| Crystal | Space group | Case | Functional | Remark | Result | measured |
|---|---|---|---|---|---|---|
| Y3BiO4Se2 | Amm2 | - | r²SCAN | - | unit-cell edge length a 5.424 Å; cell length b 5.429 Å; cell parameter along the c axis 12.11 Å; D$_{calc}$ 6.499 g/cc; nearest-neighbor distance averaged over all atoms 2.433 Å; shortest Y nearest-neighbour distance 2.225 Å | - |
| CoCl2 | - | sheet | PW91 | - | largest atomic spin magnetic moment 2.513 μB | - |
| PtMn | P4/mmm | - | r2SCAN+rVV10 | not the ground state | net magnetization 2.28 μB per atom | - |
| tetragonal TiHfCN | P4/mmm, tetragonal | - | r²SCAN | - | formation enthalpy -1.49 eV/atom | - |
| orthorhombic SnSi$_2$Ge$_3$ | Imm2, orthorhombic | under biaxial strain of +1.2% in the (001) plane | GGA-PBEsol | without LO-TO splitting | highest-frequency Γ mode without LO–TO splitting 390 cm^-1 | - |
| hexagonal BN | P6$_3$/mmc, hexagonal | under biaxial strain of -1% in the (0001) plane | GFN1-xTB (tight binding) | without LO-TO splitting | highest-frequency Γ mode without LO–TO splitting 1315 cm^-1 | unstrained BN (hexagonal, AA' stacking, P63/mmc): highest zone-centre phonon 1366 cm⁻¹ (Raman spectroscopy) |
| orthorhombic ZrSi$_3$O$_8$ | Fmm2, orthorhombic | +3% biaxial strain parallel to (100), zero out-of-plane strain | rigid-ion Morse (force field) | - | E(ε) − E(0) 24.88 meV atom⁻¹; average in-plane stress (σ$_{xx}$ + σ$_{yy}$)/2 (tensile > 0) 5.976 GPa | - |
| VOBr | - | sheet, on the lattice of TiOBr | r2SCAN+rVV10 | - | net magnetization 0.67 μB per atom | - |
| Heusler MnNi$_2$In | - | - | GGA-PBE | - | DOS within ~0.2 eV of E$_F$ 0.691 states/eV per atom; average Fermi velocity 4.657 10⁵ m/s; spin polarization near the Fermi level -34.56 %; largest atomic spin magnetic moment 3.577 μB | ordered moment 3.7 μB (for Mn, 15 K, XMCD) |
| hexagonal HoB$_2$ | P6/mmm, hexagonal | +2% biaxial strain parallel to (0001), zero out-of-plane strain | r²SCAN | doubtful | DOS within ~0.2 eV of E$_F$ 0.307 states/eV per atom; spin polarization near the Fermi level -7.53 % | - |
| monoclinic CdHfO$_3$ | Cm, monoclinic | - | SevenNet-0 (machine-learned potential) | - | mean atomic volume 12.9 A^3/atom | - |
| NbMo3S4Se4 | Pm | - | PBE+D3(BJ) | - | mean atomic volume 18.7 A^3/atom | - |
| tetragonal ZrTiN$_2$ | P4/mmm, tetragonal | under biaxial strain of +2.4% in the (001) plane | r²SCAN | - | DOS within ~0.2 eV of E$_F$ 0.440 states/eV per atom; average Fermi velocity 7.015 10⁵ m/s | - |
| β-LiAlH$_4$ | - | uniaxial [001] strain of +2%, laterally clamped | GGA-PBEsol | - | E(ε) − E(0) 0.384 meV atom⁻¹; uniaxial stress (tension positive) 1.074 GPa | - |
| trigonal TiSiC$_2$ | P3m1, trigonal | -2.4% axial strain in the [11$\bar{2}$0] direction | mBJ | - | theoretical energy band gap 1.23 eV | - |
| orthorhombic BeZnSeTe | Pmm2, orthorhombic | under biaxial strain of +2.4% in the (100) plane | PBE+D3(BJ) | - | unit-cell edge length a 3.913 Å; cell length b 4.053 Å; cell parameter along the c axis 5.857 Å; D$_{calc}$ 5.022 g/cc; nearest-neighbor distance averaged over all atoms 2.467 Å; shortest Se nearest-neighbour distance 2.419 Å | - |
| FeCoMnNi | Pmmm | -2% uniaxial strain along [100] | GGA-PBEsol | - | unit-cell edge length a 3.384 Å; cell length b 3.479 Å; cell parameter along the c axis 3.504 Å; D$_{calc}$ 9.195 g/cc; nearest-neighbor distance averaged over all atoms 2.427 Å; shortest Co nearest-neighbour distance 2.427 Å | - |
| hexagonal Nb$_3$Al$_3$C$_5$ | P6$_3$/mmc, hexagonal | - | r²SCAN | - | mean atomic volume 11.2 A^3/atom | - |
| tetragonal Ca$_2$TiSnO$_6$ | I4/m, tetragonal | - | GGA-PBE | - | theoretical energy band gap 2.92 eV | - |
| trigonal Al$_3$P$_2$As | P3m1, trigonal | -0.5% axial strain in the [0001] direction | GGA-PBEsol | - | static dielectric constant 10.8 | - |
| orthorhombic ZrTiCu$_2$ | Pmma, orthorhombic | - | GGA-PBEsol | - | electronic DOS g(E$_F$) 1.047 states/eV per atom | - |
| In2PAs | R3m | - | r²SCAN | - | theoretical lowest direct band-gap energy E$_{dir}$ 0.249 eV | - |
| BaI2 | P-62m | - | HSE06@PBE | - | theoretical energy band gap 3.86 eV | - |
| tetragonal Mn$_6$RuPdN$_2$ | P4/mmm, tetragonal | under biaxial strain of -0.75% in the (001) plane | GGA-PBE | doubtful | unit-cell edge length a 3.849 Å; cell parameter along the c axis 7.807 Å; D$_{calc}$ 8.113 g/cc; nearest-neighbor distance averaged over all atoms 2.084 Å; shortest Mn nearest-neighbour distance 1.932 Å; largest Mn–ligand distance in the first coordination shell 1.952 Å | - |